| crystal | space group | functional | result | experimental value |
|---|---|---|---|---|
| FrTlY2Te4 | P2/m | r2SCAN+rVV10 | density 6.15 g/cm³; energy above competing phases 47 meV/atom | - |
| Ni3TeO6 (nickel orthotellurate) | R3 | r2SCAN+U | density 6.36 g/cm³; energy above competing phases -39 meV/atom | - |
| ordered aeschynite-type YFeWO6 | - | r2SCAN+U | volume 12 Å³ per atom | - |
| NbVF6 | P-1 | r2SCAN+U | density 3.70 g/cm³ | - |
| YbFe4Al8 | I4/mmm | the Hubbard-I limit (on PBEsol, with multiplets scaled to measurement) | f ion's valence in the Hubbard-I limit 3; energy to bring an electron from the filled bands into the f shell, in the Hubbard-I limit 0.7 eV | - |
| AgHg2Xe2I5 | Cm | r2SCAN+D4 | formation energy -0.3 eV per atom | - |
| BaNi2V2O8 (barium nickel vanadate) | R-3 | r2SCAN | volume 13 Å³ per atom | volume = 12.58 Å³/atom (diffraction) |
| Cu2GeTeI2 | P3m1 | HSE06 | calculated band gap 1.6 eV | - |
| CuCo2F9 | C2 | r2SCAN+U | density 3.62 g/cm³; energy above competing phases 25 meV/atom | - |
| KInSn2 | I-42d | r2SCAN | volume 32 Å³ per atom | - |
| MoBi2 | I4/mcm | r2SCAN | calculated band gap 0.0 eV | - |
| Mo3N2 | I4/mmm | PBE | net magnetic moment 0.0 μB per atom | - |